First-principles data

| compound | space group | measured | functional | result |
|---|---|---|---|---|
| hexagonal Al<sub>3</sub>MnLa<sub>3</sub>Si<sub>2</sub> | P-62m | - | DFT-r2SCAN | maximum local spin magnetic moment μ<sub>spin</sub> within a sphere 3.64 Bohr magnetons |
| triclinic iron pyroborate (Fe<sub>2</sub>B<sub>2</sub>O<sub>5</sub>) | P-1 | - | r2SCAN+U | maximum local spin magnetic moment μ<sub>spin</sub> within a sphere 3.43 Bohr magnetons |
| orthorhombic AlTi<sub>4</sub>Hf | Cmmm | - | DFT-r2SCAN | maximum local spin magnetic moment μ<sub>spin</sub> within a sphere 0.39 Bohr magnetons |
| monoclinic NpCoKS<sub>3</sub> | P2<sub>1</sub>/m | - | DFT-r2SCAN | maximum local spin magnetic moment μ<sub>spin</sub> within a sphere 3.18 Bohr magnetons |
| Y2Fe2Ga2C | C2/m | - | DFT-r2SCAN | maximum local spin magnetic moment μ<sub>spin</sub> within a sphere 2.23 Bohr magnetons |
| tetragonal PuLi<sub>3</sub>O<sub>4</sub> | I4/mmm | - | r2SCAN+U | maximum local spin magnetic moment μ<sub>spin</sub> within a sphere 2.68 Bohr magnetons |
| monoclinic USr<sub>2</sub>Na<sub>3</sub>Te<sub>6</sub> | C2/m | - | r2SCAN+rVV10 | maximum local spin magnetic moment μ<sub>spin</sub> within a sphere 1.71 Bohr magnetons |
| monoclinic MnMg<sub>4</sub>Se<sub>5</sub> | C2/m | - | DFT-r2SCAN | maximum local spin magnetic moment μ<sub>spin</sub> within a sphere 4.45 Bohr magnetons |
| tetragonal dimanganese nitride (Mn<sub>2</sub>N) | P4<sub>2</sub>/mnm | Mn2N (orthorhombic, Pbcn): ordered moment 1.6 μB (for Mn, 120 K) | DFT-r2SCAN | maximum local spin magnetic moment μ<sub>spin</sub> within a sphere 3.23 Bohr magnetons; total energy of the lowest non-AM ordering minus that of the lowest AM ordering -35 meV per magnetic atom |
| hexagonal In<sub>3</sub>FeLa<sub>3</sub>Ge<sub>2</sub> | P-62m | - | DFT-r2SCAN | maximum local spin magnetic moment μ<sub>spin</sub> within a sphere 2.68 Bohr magnetons |
| orthorhombic vanadium diselenide (VSe<sub>2</sub>) | Fmm2 | - | r2SCAN+rVV10 | maximum local spin magnetic moment μ<sub>spin</sub> within a sphere 1.05 Bohr magnetons |
| monoclinic MnCaRbBr<sub>5</sub> | C2/c | - | r2SCAN+U+rVV10 | maximum local spin magnetic moment μ<sub>spin</sub> within a sphere 4.43 Bohr magnetons |
| orthorhombic Al<sub>2</sub>FeMn | Pmmm | - | DFT-r2SCAN | maximum local spin magnetic moment μ<sub>spin</sub> within a sphere 3.29 Bohr magnetons |
| monoclinic ZrPu<sub>2</sub>Cs<sub>3</sub>Te<sub>6</sub> | C2/m | - | r2SCAN+rVV10 | maximum local spin magnetic moment μ<sub>spin</sub> within a sphere 5.12 Bohr magnetons |
| monoclinic NiCo<sub>3</sub>P<sub>4</sub> | Pm | - | DFT-r2SCAN | maximum local spin magnetic moment μ<sub>spin</sub> within a sphere 0.35 Bohr magnetons |
| tetragonal ZnPt<sub>2</sub>Mn | I4/mmm | - | DFT-r2SCAN | maximum local spin magnetic moment μ<sub>spin</sub> within a sphere 4.01 Bohr magnetons |
| tetragonal BaCu<sub>4</sub>TiO<sub>17</sub>P<sub>4</sub> | P4/nmm | BaCu4TiO17P4 (P4212): ordered moment 0.8 μB (for Cu, on each Cu site, at 1.5 K, by neutron diffraction, on a powder) | r2SCAN+U | maximum local spin magnetic moment μ<sub>spin</sub> within a sphere 0.73 Bohr magnetons; total energy of the lowest non-AM ordering minus that of the lowest AM ordering -1.3 meV per magnetic atom |
| tetragonal Zn<sub>4</sub>ZrLa<sub>3</sub> | P4/mmm | - | DFT-r2SCAN | maximum local spin magnetic moment μ<sub>spin</sub> within a sphere 0.23 Bohr magnetons |
| Ti2FeNiIr2In2 | P-4m2 | - | DFT-r2SCAN | maximum local spin magnetic moment μ<sub>spin</sub> within a sphere 2.45 Bohr magnetons |
| orthorhombic vanadium arsenide (VAs) | Cmcm | - | DFT-r2SCAN | maximum local spin magnetic moment μ<sub>spin</sub> within a sphere 1.15 Bohr magnetons |
| monoclinic Sr<sub>3</sub>IO<sub>7</sub> | Cm | - | DFT-r2SCAN | maximum local spin magnetic moment μ<sub>spin</sub> within a sphere 0.82 Bohr magnetons |
| BiCrTeO6 | P-31c | - | r2SCAN+U | maximum local spin magnetic moment μ<sub>spin</sub> within a sphere 2.42 Bohr magnetons |
| tetragonal Rh<sub>5</sub>Mn<sub>3</sub>B<sub>2</sub> | P4/mbm | - | DFT-r2SCAN | maximum local spin magnetic moment μ<sub>spin</sub> within a sphere 4.11 Bohr magnetons; total energy of the lowest non-AM ordering minus that of the lowest AM ordering -23 meV per magnetic atom |
| monoclinic AuRb<sub>2</sub>F<sub>6</sub> | C2/m | - | DFT-r2SCAN | maximum local spin magnetic moment μ<sub>spin</sub> within a sphere 0.39 Bohr magnetons |
| Tl2MnSnTe4 | I-42m | - | r2SCAN+rVV10 | maximum local spin magnetic moment μ<sub>spin</sub> within a sphere 4.39 Bohr magnetons |
| tetragonal Zn<sub>2</sub>Ir<sub>2</sub>CoFeNb<sub>2</sub> | P-4m2 | - | DFT-r2SCAN | maximum local spin magnetic moment μ<sub>spin</sub> within a sphere 2.54 Bohr magnetons |
| Ti4CoGa3 | Pmm2 | - | DFT-r2SCAN | maximum local spin magnetic moment μ<sub>spin</sub> within a sphere 1.05 Bohr magnetons |
| monoclinic Cr<sub>2</sub>Sc<sub>4</sub>Si<sub>3</sub>C<sub>3</sub> | C2/c | - | DFT-r2SCAN | maximum local spin magnetic moment μ<sub>spin</sub> within a sphere 1.33 Bohr magnetons; total energy of the lowest non-AM ordering minus that of the lowest AM ordering -37 meV per magnetic atom |
| monoclinic CrPb<sub>2</sub>Cl<sub>6</sub> | P2<sub>1</sub>/c | - | r2SCAN+U+rVV10 | maximum local spin magnetic moment μ<sub>spin</sub> within a sphere 3.45 Bohr magnetons; total energy of the lowest non-AM ordering minus that of the lowest AM ordering -0.5 meV per magnetic atom |
| orthorhombic Ti<sub>2</sub>YLaO<sub>6</sub> | Pmc2<sub>1</sub> | - | r2SCAN+U | maximum local spin magnetic moment μ<sub>spin</sub> within a sphere 0.66 Bohr magnetons; total energy of the lowest non-AM ordering minus that of the lowest AM ordering -3.0 meV per magnetic atom |
| orthorhombic AuLa<sub>3</sub>Si<sub>3</sub> | Imm2 | - | DFT-r2SCAN | maximum local spin magnetic moment μ<sub>spin</sub> within a sphere 0.20 Bohr magnetons |
| rhombohedral Mo<sub>2</sub>VCrO<sub>6</sub> | R3 | - | r2SCAN+U | maximum local spin magnetic moment μ<sub>spin</sub> within a sphere 2.43 Bohr magnetons |